HSE06 hybrid DFT gives a sheet of VSSe a highest spin moment of any atom of 1.292 μB.
HSE06 hybrid DFT gives monoclinic NiWO4 (-3.6% uniaxial strain along [001]) a highest spin moment of any atom of 1.725 μB. In the lab, unstrained NiWO4 (P2/c) shows an ordered moment of 2.25 μB (single crystal, for Ni, single-crystal neutron diffraction).
GGA-PBE predicts that CrO2 (Pnma, no. 62) (spins alternating (010) planes) has a highest spin moment of any atom of 1.778 μB.
DFT-LDA predicts that MnV2O6 (C2/m, no. 12) (on the lattice of CoV2O6) has a highest spin moment of any atom of 3.915 μB.
HSE06 hybrid DFT predicts that Mn3SSe2 (C2/m) (+4.5% biaxial strain in the (010) plane) has a highest spin moment of any atom of 4.434 μB.
r2SCAN meta-GGA gives CsVI3 (P63/mmc) (spins ferromagnetic) a highest spin moment of any atom of 2.681 μB. As measured, CsVI3 (P63/mmc) has an ordered moment of 1.64 μB (for V, neutron diffraction).
GGA-PBE predicts that KFeTe2 (C2/c, no. 15) has a highest spin moment of any atom of 2.891 μB.
PBE+U gives GdReO4Cl (P-1, no. 2) a highest spin moment of any atom of 6.870 μB.
r2SCAN meta-GGA gives K3YMn2O6 (Pnnm, no. 58) a highest spin moment of any atom of 3.490 μB.
r2SCAN meta-GGA gives SrNi2Ge2O7 (Cmcm, no. 63) a highest spin moment of any atom of 1.690 μB.
GGA-PBE predicts that SrCo2P4 (Fddd, no. 70) has a highest spin moment of any atom of 0.000 μB.
HSE06 hybrid DFT gives Li2MnN2 (P-3m1) a highest spin moment of any atom of 3.143 μB.
WC predicts that Mn2SiTeO7 (Cm, no. 8) (-2.4% biaxial strain in the (001) plane) has a highest spin moment of any atom of 3.584 μB.
DFT-LDA gives LaVO3 (Pm-3m) (remark: not the ground state; doubtful) a highest spin moment of any atom of 0.000 μB. Experiment gives LaVO3 (distorted perovskite) an ordered moment of 1.3 μB (for V, 4.2 K, neutron diffraction).
GGA-PBEsol gives maricite-type NaMnPO4 (-0.5% biaxial strain in the (100) plane) (remark: not the ground state) a highest spin moment of any atom of 4.068 μB, a strain energy of 0.224 meV per atom and an average in-plane normal stress (+ tensile, − compressive) of -0.652 GPa.
r2SCAN meta-GGA gives CaMn2Sb2 (P-3m1) (-2.4% biaxial strain in the (0001) plane) a highest spin moment of any atom of 4.186 μB. As measured, unstrained CaMn2Sb2 (trigonal CaAl2Si2-type, P-3m1) has an ordered moment of 2.8 μB (for Mn, neutron diffraction).